First-principles data

Task: estimate the DFT-r2SCAN result for Pd (space group Fm-3m).
Answer: density of states within about 0.2 eV of the Fermi level 2.082 states/eV per atom and mean Fermi velocity 2.855 10⁵ m/s

Task: estimate the DFT-PBE result for orthorhombic Nb5 Ru7 Ta1 Ti1 (space group Amm2) (-2% uniaxial strain parallel to [100]).
Answer: volume 15.7 Å³ per atom

Q: What does DFT-PBE give for B1 lithium chloride (uniaxial strain ∥ [001]: +1.6%, transverse dimensions constant)?
A: The calculated band gap is 6.14 eV.
When unstrained LiCl (Fm-3m) is measured, the optical gap is 8.6 eV (lowest absorption peak).

Q: What does PET-OMAD-S (machine-learned potential) give for tetragonal As1 In2 P1 (space group P-4m2) (biaxial ε∥ = -3%, (001) plane) (remark: without LO-TO splitting)?
A: The highest zone-center phonon is 310 cm⁻¹.

Q: What does DFT-PBE give for orthorhombic Ag1 Te1 Tl1 (space group Pnma) (biaxial ε∥ = +1.6%, (001) plane)?
A: The calculated band gap is 0.64 eV.

Q: What does DFT-r2SCAN give for monoclinic N5 Nb3 Ta1 V1 (space group Cm)?
A: The shortest distance from Nb to its first shell of neighbours is 2.131 Å and the longest distance from Nb to its first shell of neighbours is 2.250 Å.

Q: What does vdW-DF-cx give for monoclinic Ge5 N8 Si1 (space group Pm) (remark: doubtful)?
A: The hole mass (harmonic mean over directions) is 8.297 m_e.

Task: estimate the PET-OMat-S (machine-learned potential) result for L12 Au3Cu (biaxial ε∥ = +0.5%, (001) plane) (remark: without LO-TO splitting).
Answer: highest zone-center phonon 152 cm⁻¹

Task: estimate the DFT-PBE result for MgCdAl4O8 (space group F-43m) (on the lattice of MgZnAl4O8).
Answer: hole mass (harmonic mean over directions) 1.112 m_e

Task: estimate the DFT (LDA) result for Rb2KNbO8 (space group I-42m) (remark: doubtful: it includes the strain energy of another functional's geometry).
Answer: formation energy -1.70 eV per atom

Task: estimate the optB86b-vdW result for rhombohedral C2 N2 Nb3 V1 (space group R3m).
Answer: density of states within about 0.2 eV of the Fermi level 0.529 states/eV per atom

Q: What does DFT-r2SCAN give for tetragonal Ge1 Hg2 Se4 (space group I-4) (biaxial ε∥ = +1.5%, (100) plane)?
A: The energy relative to the unstrained cell is 1.326 meV/atom and the mean in-plane stress, positive in tension is 0.555 GPa.

Q: What does RPBE give for MnCo4Ni3 (space group P-4m2)?
A: The density of states within about 0.2 eV of the Fermi level is 1.078 states/eV per atom, the spin polarisation near the Fermi level is -38.93 % and the largest spin moment on one atom is 2.924 μB.

Task: estimate the DFT-PBEsol result for orthorhombic K2 Nb1 O6 Ta1 (space group Amm2).
Answer: electron effective mass 0.45 electron masses

Task: estimate the DFT-PBE result for Be2GaN2Cl (space group P-6m2) (remark: doubtful).
Answer: hole mass (harmonic mean over directions) 0.774 m_e

Q: What does DFT-r2SCAN give for hexagonal N2 Nb1 V1 (space group P-6) (biaxial ε∥ = -3%, (0001) plane)?
A: The volume is 9.2 Å³ per atom.